formula  space group  case  functional  result  expt.
Fe2Rh5Pt  I4/mmm  +1.5% biaxial strain in the (001) plane  r2SCAN  a-axis lattice constant 5.455 Å; unit-cell parameter c 7.458 Å; density ρ 12.29 g/cc; average nearest-neighbor distance 2.682 Å; shortest Rh–X distance (X in the first shell) 2.682 Å; d_max from Rh to its first coordination shell 2.727 Å  -
Ba6ScPbO2  P4/mmm  P4/mmm chemical order, 33% hetero-pairs  r2SCAN  density ρ 5.326 g/cc; average nearest-neighbor distance 2.987 Å  -
Y2Co5P2  P4/mmm  +1.5% biaxial strain in the (001) plane  SevenNet-0 (machine-learned potential)  strain energy -2.322 meV per atom; average in-plane stress (σ_xx + σ_yy)/2 (tensile > 0) -1.497 GPa  -
BaAgBi  P63/mmc  -  PBEsol  atomic volume 31.9 A^3/atom  volume = 32.17 Å³/atom (293 K, diffraction)